Task: estimate the GGA-PBEsol result for KLi₂P (space group Pmmn, no. 59) (remark: doubtful).
Answer: harmonic average of the effective mass of holes over crystal directions 0.516 mₑ

Q: What does r2SCAN-L give for BeHg₂Cd₂S₅ (space group Imm2, no. 44)?
A: The formation energy per atom is -0.54 eV atom⁻¹.

Task: estimate the evGW@r2SCAN result for MgCd₃SeTe₃ (space group Amm2, no. 38).
Answer: calculated electronic band gap 1.96 eV

Q: What does GGA-PBEsol give for Au5Ag (space group P-62m)?
A: The average DOS within approximately ±0.2 eV of the Fermi level is 0.292 states/eV per atom.

Task: estimate the GGA-PBEsol result for orthorhombic Bi₂SiO₅ (space group Cmc2₁, no. 36) (+2.4% shear strain between [001] and [010]).
Answer: εs 30.6
In experiments on unstrained Bi2SiO5 (orthorhombic, Cmc21), the static permittivity is 30.

Task: estimate the HSE result for Nb₄W₅ (space group P3̄m1, no. 164).
Answer: formation energy per atom -0.06 eV atom⁻¹

Task: estimate the HSE result for MgCdS2 (space group P-4m2) (-3.6% biaxial strain in the (001) plane).
Answer: calculated smallest direct gap 3.000 eV

Q: What does r2SCANh give for Pb₂Sn₂S₃Te (space group Pmmm, no. 47)?
A: The average volume per atom is 27.6 Å³/atom.

Q: What does MACE-MPA-0 (machine-learned potential) give for Pb₃Ga₃Ge₂SbO₁₄ (space group P321, no. 150)?
A: The formation energy per atom is -1.77 eV atom⁻¹.

Task: estimate the SCAN result for TiNi₂Al (space group P6₃/mmc, no. 194).
Answer: average DOS within approximately ±0.2 eV of the Fermi level 0.656 states/eV per atom

Q: What does GGA-PBEsol give for PtAu₂Zn (space group Cmm2, no. 35)?
A: The average volume per atom is 15.5 Å³/atom.

Task: estimate the r²SCAN result for Al₃BSb₄ (space group R3m, no. 160).
Answer: formation energy per atom 0.02 eV atom⁻¹

Q: What does HSE give for C40 VSi₂?
A: The calculated electronic band gap is 0.00 eV.
In experiments on it, the band gap is 0 eV (a metal, no gap).

Task: estimate the SCAN+rVV10 result for Al₂S₃ (space group Pbcn, no. 60).
Answer: average volume per atom 16.6 Å³/atom

Q: What does HSE give for TaCr₂N (space group Cmmm, no. 65) (remark: without LO-TO splitting)?
A: The top zone-centre optical mode is 634 cm⁻¹.

Q: What does r²SCAN give for SrCa₂O₃ (space group P3̄m1, no. 164) (at 12 GPa)?
A: The frequency of the lowest Γ-point optical mode (negative values denote imaginary frequencies) is 141.1 cm⁻¹, the average high-frequency dielectric constant is 3.596, the isotropically averaged refractive index n(λ → ∞) is 1.896 and the birefringence Δn (ne − no) is 0.002.

Task: estimate the r²SCAN result for InSbTe₃ (space group P2₁/m, no. 11).
Answer: average volume per atom 34.8 Å³/atom

Task: estimate the GGA-PBEsol result for Rb₃CdH₅ (space group I4/mcm, no. 140) (remark: without LO-TO splitting).
Answer: top zone-centre optical mode 1434 cm⁻¹

Q: What does r²SCAN give for Pb₄SnS₄Se (space group R3̄m, no. 166) (+1% biaxial strain in the (0001) plane)?
A: The strain energy Es is 1.348 meV/atom and the mean in-plane stress (negative in compression) is 0.800 GPa.

Task: estimate the HSE result for cubic BaMoO₃ (-1% uniaxial strain along [111]).
Answer: frequency of the lowest Γ-point optical mode (negative values denote imaginary frequencies) 142.2 cm⁻¹

Task: estimate the mBEEF result for NbFePtPd (space group I4̄m2, no. 119) (on the lattice of VFePtPd).
Answer: net spin moment 0.47 μB/atom

Q: What does HSEsol+SOC give for BaPtSb (space group P-6m2)?
A: The calculated electronic band gap is 0.00 eV.
When it is measured, the band gap is 0 eV (a metal, no gap).

Q: What does r2SCAN+D3(BJ)-ATM give for SrZrBi2O8 (space group C2/m) (remark: without LO-TO splitting)?
A: The top zone-centre optical mode is 719 cm⁻¹.

Q: What does MS1 give for Y2InGa (space group Amm2) (remark: doubtful)?
A: The mean Fermi velocity ⟨vF⟩ is 3.123 10⁵ m/s.